K2PbSnGeSe4 [Cm]; mBEEF; electron band mass: 0.39 mₑ
As2 In3 P1 [Cm], In(i)^0, 36-atom cell, from the pure elements; LDA (remark: doubtful: it includes the strain energy of another functional's geometry); E_f: 1.56 eV
Fe4 Mo1 (1 1 0) [I4/m], 13.5 Å film; r²SCAN (remark: doubtful); magnetic moment: 1.90 μB per atom
LaLuO3 [P63/mmc]; DSH; theoretical largest gap near EF: 5.862 eV; theoretical E_LUMO − E_HOMO: 5.862 eV [observed: LaLuO3 (Pnma): optical gap 5.6 eV (at an unstated temperature, on a single crystal)]
Au1 Co2 Se4 [I4_1/amd]; AM05; DOS within ~0.4 eV of EF: 0.518 states/eV per atom
Hf2 In1 Mn1 (1 1 0) [P4/mmm], 4.4 Å film; PBEsol+DMFT; largest paramagnetic-state d-shell local moment at long times: 0.493 μB; highest instantaneous on-site magnetic moment of the d electrons: 2.025 μB; quasiparticle mass enhancement 1/Z: 1.222
Ca2 Cu1 Pt4 Si3 [P-4m2], Cu(Si)^0 (4-fold site), 30-atom cell, from the pure elements; HSE06 (remark: doubtful: it includes the strain energy of another functional's geometry); E_f: 0.86 eV
Pd4 Sb2 Y1 [P4_2/mnm]; PBEsol; DOS within ~0.4 eV of EF: 0.475 states/eV per atom; Hill-averaged shear modulus GH: 38.13 GPa; polycrystalline Young's modulus (Hill): 104.7 GPa; single-crystal elastic constant C11: 159.4 GPa; single-crystal elastic constant C12: 126.7 GPa; single-crystal elastic constant C13: 113.5 GPa
Ba2 Cu1 O3 [Immm], Re(Cu), 1 in 5; HSE06 (remark: doubtful: it includes the strain energy of another functional's geometry); energy of substitution: -2.09 eV
Mn4CuAl5 [P4/mmm]; MACE-MPA-0 (machine-learned potential); single-crystal elastic constant C44: 103.5 GPa; Poisson's ratio (Voigt–Reuss–Hill average): 0.295; vL (polycrystal): 6.465 km s⁻¹; transverse elastic wave velocity in the polycrystal: 3.488 km s⁻¹; Debye temperature from elastic constants: 489.7 K
Ca2Pt2Sn [Immm], (100) surface, 8.9 Å film; r2SCAN+SOC; work function: 3.73 eV
Ba4Ta2O9 [P63/m], Ir substituting for Ta, 1 in 4; optB88-vdW (remark: doubtful: it includes the strain energy of another functional's geometry); energy of substitution: 8.54 eV